orthorhombic Ag8GeS6 | PBE+D3 | volume 19.4 Å³/atom [observed: volume 19.99 Å³/atom (diffraction)]
ilmenite FeTiO3 in R-3 | vdW-DF-cx | volume 10.2 Å³/atom [observed: volume 10.53 Å³/atom (diffraction)]
C15 GdIr2 | HSE | formation energy -0.81 eV/atom [observed: formation enthalpy -210 kJ/mol (powder, direct synthesis calorimetry)]
TaFe2 in P63/mmc | rev-vdW-DF2 | lattice constant a 4.725 Å | lattice constant c 7.790 Å [observed: a = 4.816, c = 7.868 Å (C14)]